Calculated properties

| Compound | Space group | Case | expt. | Method | Remark | Result |
|---|---|---|---|---|---|---|
| (0 1 1)-oriented Mn3SnBi surface | Pnma | - | - | RPBE | - | ΔE_O (RPBE) -0.84 eV; CO adsorption energy using the revised PBE functional of Hammer, Hansen and Nørskov -1.37 eV; RPBE ΔΔE_ads (O − CO) 0.52 eV |
| Li2BeGaAlS5 | C2 | - | - | hybrid DFT (HSE06) | - | theoretical band gap 4.36 eV |
| WBS4 | P21 | - | - | HSE06+D3 | - | ΔHf -0.64 eV atom⁻¹ |
| CsTi2Bi2O | P4/mmm | - | - | r²SCAN+rVV10 | - | weighted surface energy of the Wulff shape 0.63 J/m2; relative area of the most exposed facet family in the Wulff construction 40 %; degree of flatness of the equilibrium particle shape 1.84; elongation of the equilibrium crystal shape 1; ECS sphericity 0.87; formation energy at a particle size of 5 nm -1.128 eV atom⁻¹ |
| KCu3Rh6O12 | P-62m | - | - | DFT (r2SCAN) | the magnetic order is undecided | largest local moment 0.16 μ_B; saturation magnetization 0.00 T; magnitude of the spin polarisation of the Fermi-level density of states 0.00 %; E(lowest non-FM order) − E(FM) 0.0 meV per magnetic atom |
| Hf6Pd7Al16 | Fm-3m | - | - | DFT (r2SCAN) | - | ΔHf -0.75 eV atom⁻¹ |
| Na3CuNb2Sb2O12 | R-3 | - | - | hybrid DFT (HSE06) | - | theoretical band gap 1.34 eV |
| (0 0 1)-oriented IrOsSbTeSeS surface | Pca21 | - | - | r²SCAN+rVV10 | - | E_surf 1.42 J/m2 |
| NdZnAsO | P4/nmm | - | band gap = 1.9 eV (optical) | hybrid DFT (HSE06) | 4f levels left out | theoretical band gap 1.61 eV |
| Hf5N2 | C2/c | - | - | DFT (r2SCAN) | - | net spin moment 0.00 μB per atom |
| (1 0 3)-oriented La3GeTe2 surface | Fddd | - | - | r²SCAN+rVV10 | - | work function 3.04 eV |
| BiRh2Te3 | Pc | (100) surface | - | RPBE | - | ΔE_C (RPBE) 4.33 eV; CH3 adsorption energy using the revised PBE functional of Hammer, Hansen and Nørskov 1.03 eV; RPBE ΔΔE_ads (C − CH3) 3.30 eV |
| calcite-type aluminum orthoborate | R-3c | ion: O, by: vacancy, directions: 1 | - | HSE06 (on a learned potential's structures, which DFT didn't relax again where its forces were small, with any size correction from that potential's own relaxations, and in HSE06's lattice) | - | activation energy for oxygen migration by the vacancy mechanism along the most favourable path, calculated with HSE06 1.30 eV |
| Mg5Hf13N16 | P2/m | - | - | DFT (r2SCAN) | - | ΔHf -1.69 eV atom⁻¹ |
| Cs4Cd6S9 | P-1 | - | - | G0W0 with spin-orbit coupling | - | theoretical band gap 3.38 eV |
| Ga3Mo2S7 | P-6 | - | - | hybrid DFT (HSE06) | - | theoretical band gap 1.97 eV |